Computed values

Q: What does MS2 give for Sn2P2Se6 in P21/c?
A: The ΔHf is -0.24 eV per atom.

Q: What does DFT (r2SCAN) give for Fe2GaAl in P4/mmm?
A: The ΔHf is -0.18 eV per atom.

Q: What does PBE0 give for TiMn2 in P63/mmc?
A: The ΔHf is 0.07 eV per atom.
When it is measured, the formation enthalpy is -86.75 kJ/mol (298 K, drop calorimetry).

Task: estimate the r2SCAN+rVV10 result for I5Rb6 in #12.
Answer: ΔHf -1.52 eV per atom

Q: What does DFT (r2SCAN) give for BiCu2NpO2S2 in #99?
A: The ΔHf is -1.41 eV per atom.

Q: What does r2SCAN0 give for kagome metal Bi5CsTi3?
A: The ΔHf is -0.40 eV per atom.

Task: estimate the DFT (r2SCAN) result for AuCoZn6 in #2.
Answer: ΔHf -0.05 eV per atom

Task: estimate the r2SCAN0 result for BaCuO5Sm2 in #62.
Answer: ΔHf -2.98 eV per atom

Task: estimate the DFT (r2SCAN) result for Ga2N4Sr5 in #64.
Answer: ΔHf -0.74 eV per atom

Task: estimate the r2SCAN0 result for anatase TiO2 in I41/amd.
Answer: ΔHf -3.39 eV per atom
In the lab, TiO2 (I41/amd) shows a formation enthalpy of -938.7 kJ/mol, or -3.243 eV/atom (anatase, 298.15 K).

Q: What does r2SCAN0 give for As2Na2OTi2 in #139?
A: The ΔHf is -1.50 eV per atom.

Q: What does r2SCAN0 give for corundum-type O3V2 in #167?
A: The ΔHf is -3.12 eV per atom.
Experimentally, it has a formation enthalpy of -290 kcal/mol (298 K).